We ran DFT (r2SCAN) on MoNbCN (space group P4/mmm) and found that its calculated density is 8.417 g cm⁻³, its average distance from each atom to its closest neighbor is 2.184 Å, its a-axis length is 3.089 Å, its lattice parameter c is 4.442 Å and its avg. NN distance at the Mo site (6 neighbors) is 2.197 Å. We ran DFT (r2SCAN) on MoSi3C4 (space group P3m1) and found that its lowest zone-center optical phonon frequency (negative if imaginary) is 95.41 cm⁻¹. When unstrained HfO2 (phase not stated) is measured, the band gap is 5.5 eV. When rutile HfO2 (+0.8% biaxial strain in the (001) plane) is calculated with HSE06@PBE, the theoretical Eg is 5.8 eV. We ran PET-MAD-S 1.6 (machine-learned potential) on ScInGa2O6 (space group R3) (+0.75% biaxial strain in the (0001) plane) and found that its strain energy is 1.476 meV atom⁻¹ and its average in-plane stress (tensile positive) is 2.968 GPa. As measured, Sc2Si2O7 (C2/m) has a = 6.505, b = 8.501, c = 4.68 Å (295 K, powder X-ray diffraction, on the paper's own axes) and a density of 3.39 g/cm³. We ran DFT-PBEsol on thortveitite-type Sc2Si2O7 and found that its a-axis length is 6.486 Å, its lattice parameter b is 8.502 Å, its lattice parameter c is 4.702 Å, its calculated density is 3.387 g cm⁻³, its average distance from each atom to its closest neighbor is 1.715 Å and its cell angle beta (conventional cell) is 102.6 degrees. We ran Stillinger-Weber (force field) on CdHgSeTe (space group R3m) (-1% uniaxial strain along [0001]) and found that its volume per atom is 31 Å³ per atom. When Sc2In2GaN5 (space group R3m) is calculated with rSCAN, the theoretical min. direct gap is 1.929 eV. When Co3Ir (space group P4/mmm) is calculated with DFT-PBEsol (remark: doubtful), the lattice parameter c is 6.856 Å. When SiC (space group P-6m2) (+3.6% biaxial strain in the (0001) plane, other dimensions held) is calculated with rev-vdW-DF2, the average distance from each atom to its closest neighbor is 1.853 Å, the minimum first-shell distance around C is 1.853 Å and the maximum distance from C to its first-shell neighbors is 1.853 Å. We ran r2SCAN+rVV10 on Hf2TaTiO8 (space group Pmm2) (remark: doubtful) and found that its DOS near EF (about ±0.4 eV) is 0.171 states/eV per atom and its degree of spin polarisation around EF is 74.23 %. We ran PBE+D4 on SrO (space group P63/mmc) (started as wurtzite) and found that its energy difference ΔE with respect to the P63/mmc phase is -8.91 meV atom⁻¹. We ran DFT-PBEsol on PbGeHf2O6 (space group P4/mmm) and found that its E_f is -2.4 eV/atom. We ran rSCAN on TaHf3Si3Ge (space group Pm) (on the lattice of TaTi3Si3Ge) and found that its DOS near EF (about ±0.2 eV) is 0.417 states/eV per atom. When ZnV2O6 (space group C2) (+2.25% biaxial strain in the (001) plane) is calculated with MACE-MPA-0 (machine-learned potential), the volume per atom is 15 Å³ per atom. We ran DFT-PBE on Ge3Sn3N8 (space group Pm) (+2% uniaxial strain along [001], other dimensions held) and found that its CBM effective mass is 0.12 m0. When Ba4CrW2O12 (space group R-3m) is calculated with PBE+U, the E_f is -2.8 eV/atom. When CoNiSn4 (space group P4/nmm) is calculated with WC, the DOS near EF (about ±0.4 eV) is 0.500 states/eV per atom. When GeSi5N8 (space group Pm) (-2% biaxial strain in the (001) plane) is calculated with GFN1-xTB (tight binding), the volume per atom is 11 Å³ per atom. When W4SeTe7 (space group P3m1) is calculated with rev-vdW-DF2, the directionally averaged hole effective mass (harmonic mean) is 1.345 m0. We ran SevenNet-0 (machine-learned potential) on PtPdSi (space group F-43m) (on the lattice of PtNiSi) (remark: without LO-TO splitting) and found that its top zone-centre optical mode is 365 cm⁻¹. When alpha-AuO2F6 (-2% uniaxial strain along [100]) is calculated with r2SCAN+D3(BJ), the maximum distance from Au to its first-shell neighbors is 1.921 Å and the strain averaged over the two transverse directions is 0.633 %. We ran PET-OMat-S (machine-learned potential) on Sc2FeAlO6 (space group C2/m) and found that its lowest zone-center optical phonon frequency (negative if imaginary) is -258.1 cm⁻¹. When unstrained CaF2 (Fm-3m) is measured, the band gap is 12.0 eV (approximate value). When CaF2 (space group Fm-3m) (+2.4% biaxial strain in the (001) plane, other dimensions held) is calculated with GW (G₀W₀@PBE), the theoretical Eg is 10.2 eV. When TaVO5 (space group I4mm) (on the lattice of TaNbO5) is calculated with DFT-PBE (remark: doubtful: the gap is so narrow that the bands may be crossed or inverted), the theoretical Eg is 0.0 eV.